Calculations on neutral interstitial carbon in Hf4Nb2C3N3 [P2/m, monoclinic] (24-atom cell) with r2SCAN yield a DOS near EF (about ±0.4 eV) of 0.267 states/eV per atom.
With HSE06, we obtain for silicon substituting for carbon in Sc4C2SSe [P-6m2, hexagonal] (1 in 8) a DOS near EF (about ±0.4 eV) of 0.053 states/eV per atom.
With HSE06, we obtain for Ta substituting for Ni in L12 Ni3Fe [Pm-3m] (1 in 24) a DOS near EF (about ±0.4 eV) of 0.268 states/eV per atom, a spin polarization around the Fermi energy of -7.83 % and a maximum local spin moment of 3.488 μ_B.
With PBEsol, we obtain for a neutral missing zirconium atom in ordered Zr0.5Ti0.5Fe [P4/mmm, tetragonal] (32-atom cell) (remark: doubtful: the average over energy may be far from the value at the Fermi level itself, and can even change the other way) a DOS near EF (about ±0.4 eV) of 0.722 states/eV per atom.
Calculations on chromium substituting for iron (next to 4 Al, 6 Fe and 4 Si) in Fe3AlSi2 [P4/mmm, tetragonal] (1 in 12) with rMS-RPBEl yield a DOS near EF (about ±0.4 eV) of 0.357 states/eV per atom, a spin polarization around the Fermi energy of -10.95 %, a net spin magnetisation per cell of 3.091 μ_B and a maximum local spin moment of 2.277 μ_B.
With vdW-DF2, we obtain for a neutral Mg vacancy in Mg2Sc2Cu [I4/mmm] (25-atom cell) (remark: doubtful: the average over energy may be far from the value at the Fermi level itself, and can even change the other way) a DOS near EF (about ±0.4 eV) of 0.991 states/eV per atom.
Calculations on Sc6SbSe5 [C2/m] with LDA yield a DOS near EF (about ±0.4 eV) of 0.590 states/eV per atom.
Calculations on zirconium substituting for aluminum in Co2AlSi2 [P-3m1, trigonal] (1 in 9) with LDA yield a DOS near EF (about ±0.4 eV) of 0.324 states/eV per atom.
Calculations on AlGe13C2 [P1] (far pair) with SOGGA yield a DOS near EF (about ±0.4 eV) of 0.161 states/eV per atom.
Calculations on lead substituting for antimony (site 1 of 2) in Ca8Sb5Te [I-4, tetragonal] (1 in 10) with PBEsol (remark: doubtful: the average over energy may be far from the value at the Fermi level itself, and can even change the other way) yield a DOS near EF (about ±0.4 eV) of 0.355 states/eV per atom.
With HISS, we obtain for Sr substituting for Ca in CaYS2 [P63/mmc] (1 in 8) a DOS near EF (about ±0.4 eV) of 0.298 states/eV per atom.
Calculations on Zn substituting for Au in Sc3CoAu2 [P4/mmm] (12.5% Zn) with r2SCAN yield a DOS near EF (about ±0.4 eV) of 0.594 states/eV per atom, a spin polarization around the Fermi energy of 8.15 % and a maximum local spin moment of 1.434 μ_B.
Calculations on Zr6RhSn [Pm-3, cubic] with rev-vdW-DF2 yield a DOS near EF (about ±0.4 eV) of 1.128 states/eV per atom.
With PBEsol, we obtain for TaNbRu3Co3 [P-4m2, tetragonal] a DOS near EF (about ±0.4 eV) of 1.114 states/eV per atom.
With HISS, we obtain for zinc substituting for indium in Mg3Au2In [Pmc21, orthorhombic] (1 in 4) a DOS near EF (about ±0.4 eV) of 0.234 states/eV per atom.
With r2SCAN+SOC, we obtain for ZrS [P4/nmm] a DOS near EF (about ±0.4 eV) of 0.574 states/eV per atom.
Calculations on a neutral Al vacancy (3-fold site) in In3Al2N3As2 [Cm] (30-atom cell) with OFR2 yield a DOS near EF (about ±0.4 eV) of 0.285 states/eV per atom.
With r2SCAN+rVV10, we obtain for TaW3Se6Te2 [Pmm2, orthorhombic] a DOS near EF (about ±0.4 eV) of 0.229 states/eV per atom.
Calculations on neutral palladium on the silver site in ZrPd5Ag2 [I4/mmm, tetragonal] (32-atom cell) with r2SCAN yield a DOS near EF (about ±0.4 eV) of 0.323 states/eV per atom.
Calculations on neutral lanthanum on the calcium site in CaLa2Zn [P4mm, tetragonal] (32-atom cell) with r2SCAN+D3(BJ)-ATM+SOC yield a DOS near EF (about ±0.4 eV) of 1.125 states/eV per atom.
With PBEsol, we obtain for Fe2P (diiron phosphide) [Pnma, orthorhombic] a DOS near EF (about ±0.4 eV) of 1.013 states/eV per atom, a spin polarization around the Fermi energy of -1.88 % and a maximum local spin moment of 1.386 μ_B. Experiment gives Fe2P (P-62m) an ordered moment of 0.92 μB (single crystal, for Fe, 77 K, polarized neutron diffraction at liquid-nitrogen temperature).
Calculations on niobium substituting for tantalum in TaIrCo [P63/mmc, hexagonal] (25% Nb) with GAM yield a DOS near EF (about ±0.4 eV) of 0.728 states/eV per atom.
Calculations on a neutral missing gallium atom (next to 10 Ga and 2 Mg) in MgGa5 [R32, rhombohedral] (24-atom cell) with PBEsol yield a DOS near EF (about ±0.4 eV) of 0.385 states/eV per atom.
With HSE06, we obtain for carbon substituting for boron in CaBSi [P-6m2, hexagonal] (25% C) a DOS near EF (about ±0.4 eV) of 0.277 states/eV per atom.